Compound & Space group & Functional & V/N [Å3/atom] & measured \\
\hline
monoclinic Cs4Ac3YTe8 & No. 12 & DFT (r2SCAN) & 45 & - \\
orthorhombic Nb8Sn3AuC4 & No. 44 & DFT (r2SCAN) & 16 & - \\
monoclinic Nb5Cu & No. 10 & DFT (r2SCAN) & 17 & - \\
cubic CaPtGe & No. 198 & SevenNet-l3i5 (machine-learned potential) & 23 & CaPtGe (Pnma): volume 19.59 Å³/atom (diffraction) \\
tetragonal Hf2FePdSb2 & No. 122 & hybrid DFT (HSE06) & 20 & - \\
Ca3Pt3Ni2PdGe6 & F222 & DFT (r2SCAN) & 18 & - \\
monoclinic CsRbH2Br2Cl2 & No. 5 & DFT (r2SCAN) & 31 & - \\
rhombohedral ordered Ca0.5Sr0.5Cd & No. 160 & hybrid DFT (HSE06) & 37 & - \\
cubic Mg4Rh8Al3Si & No. 221 & hybrid DFT (HSE06) & 13 & - \\
hexagonal Mg3Y3Au2Cu & No. 189 & DFT (r2SCAN) & 22 & - \\
In4SnTe5 & I4/mmm & PET-OMAD-S (machine-learned potential) & 29 & - \\
Sr2SO5 & C2 & LAK & 16 & - \\